Compound	Symmetry	Case	observed	Method	Result
Ru<sub>3</sub>TaTi<sub>2</sub>	P4/mmm, tetragonal	-	-	DFT-PBEsol	G<sub>H</sub> 101.2 GPa; VRH Young's modulus 266.8 GPa; stiffness matrix element C11 394.6 GPa; stiffness matrix element C12 146.6 GPa; stiffness matrix element C13 183.0 GPa; stiffness matrix element C33 389.7 GPa
GaBNP	P3m1, trigonal	+1.2% biaxial strain in the (0001) plane	-	PBEsol on HSE06 bands+SOC	spherically averaged electron mobility μ<sub>n</sub> (300 K) 955.9 cm² V⁻¹ s⁻¹; electron mobility at 300 K averaged over directions in the strained plane 842.6 cm² V⁻¹ s⁻¹; electron mobility perpendicular to the strained plane at 300 K 1182 cm² V⁻¹ s⁻¹; one-third of the trace of the hole mobility tensor at 300 K 189.1 cm² V⁻¹ s⁻¹; μ<sub>p</sub> (∥ strained plane, avg., 300 K) 245.5 cm² V⁻¹ s⁻¹; component of the hole mobility tensor normal to the strained plane at 300 K 76.25 cm² V⁻¹ s⁻¹
InAlLa<sub>6</sub>N<sub>2</sub>	Fm-3m, cubic	-	-	DFT-PBE	bulk elastic modulus 66 GPa
AlAg	P6<sub>3</sub>/mmc, hexagonal	-	-	DFT (LDA)	electronic density of states near the Fermi level (within about 0.2 eV) 0.329 states/eV per atom; Fermi-surface average of v<sub>F</sub> 8.225 10⁵ m/s
B2 AlRu	-	-	resistivity = 14.3 μΩ cm (polycrystal, 300 K, van der Pauw)	DFT-r2SCAN	intrinsic resistivity at 300 K 6.9 micro-ohm cm
CdK<sub>4</sub>As<sub>2</sub>	R-3m, rhombohedral	-	-	DFT-PBEsol	enthalpy of formation -0.40 eV atom⁻¹
Mo<sub>2</sub>SbP	P-6m2, hexagonal	-	-	DFT-PBEsol	intrinsic resistivity at 300 K 22.1 micro-ohm cm
AlB2-type TaB2	P6/mmm	-	volume = 8.93 Å³/atom (diffraction)	DFT-PBEsol	volume per atom 9.1 Å^3/atom
rock salt RbI	-	-	shear modulus = 5 GPa, Young's modulus = 13.04 GPa (NaCl structure, polycrystal, 298 K, Voigt-Reuss-Hill average of single-crystal constants, from single-crystal elastic constants), C11 = 25.83 GPa (NaCl structure, single crystal, 298 K, adiabatic, ultrasonic), C12 = 3.4 GPa, C44 = 2.78 GPa (NaCl structure, single crystal, 298 K, adiabatic, ultrasonic), Poisson's ratio = 0.303 (rock salt, 298 K, Hill average of measured single-crystal constants, ultrasonic pulse)	DFT-PBEsol	G<sub>H</sub> 5.27 GPa; VRH Young's modulus 13.64 GPa; stiffness matrix element C11 27.36 GPa; stiffness matrix element C12 2.90 GPa; stiffness matrix element C44 2.75 GPa; Poisson's ratio ν<sub>H</sub> in the Hill approximation 0.294
ZB InP	-	-1.5% uniaxial strain along [001]	unstrained InP (F-43m): electron mass = 0.077 m_e (conductivity)	PBE+D3	electron band mass 0.05 m_e
rock salt SrSe	Fm-3m, cubic	-3% biaxial strain in the (001) plane	unstrained SrSe (NaCl type, Fm-3m): band gap = 3.81 eV (single crystal, 2 K, indirect, X conduction band to Γ valence band)	GW (G0W0@PBE)	computed bandgap energy 3.28 eV
kotulskite (PdTe)	P6<sub>3</sub>/mmc, hexagonal	-	volume = 21.17 Å³/atom (diffraction)	rev-vdW-DF2	volume per atom 22.3 Å^3/atom